Calculated properties

Q: What does hybrid DFT (HSE06) give for wurtzite aluminum nitride (+2.4% shear strain between [0001] and [1-100])?
A: The calculated minimum vertical band gap is 5.367 eV.
As measured, unstrained AlN (hexagonal, P63mc) has a band gap of 6.28 eV (0 K).

Q: What does PBE0 give for SnSi2Ge3 (I-4m2) (+3% biaxial strain in the (001) plane, other dimensions held)?
A: The calculated minimum vertical band gap is 0.897 eV.

Q: What does PBE+D3(BJ) give for ordered CdSe0.5Te0.5 (R3m, rhombohedral) (+2% biaxial strain in the (0001) plane)?
A: The calculated minimum vertical band gap is 0.285 eV.

Task: estimate the AM05 result for hydrophilite (calcium chloride) (-1% biaxial strain in the (100) plane).
Answer: calculated minimum vertical band gap 5.351 eV
In the lab, unstrained CaCl2 (Pnnm) shows a band gap of 10.5 eV (single crystal, XPS and quantum yield).

Q: What does WC give for Sc2GaN3 (I4/mmm)?
A: The calculated minimum vertical band gap is 0.413 eV.

Task: estimate the HSE06@PBE result for zinc blende magnesium selenide.
Answer: calculated minimum vertical band gap 3.561 eV
Experiment gives MgSe (F-43m) a band gap of 4.05 eV (zinc blende, 300 K).

Task: estimate the PBE0@PBE result for LiNO3 (R-3c) (+0.5% uniaxial strain along [11-20]).
Answer: calculated minimum vertical band gap 6.391 eV

Task: estimate the DFT (LDA) result for ordered MoSe1.5Te0.5 (P3m1, trigonal) (-0.75% biaxial strain in the (0001) plane).
Answer: calculated minimum vertical band gap 1.225 eV
Experiment gives MoSe1.5Te0.5 (alloy, P63/mmc) an optical gap of 1.42 eV (1 layer, photoluminescence peak).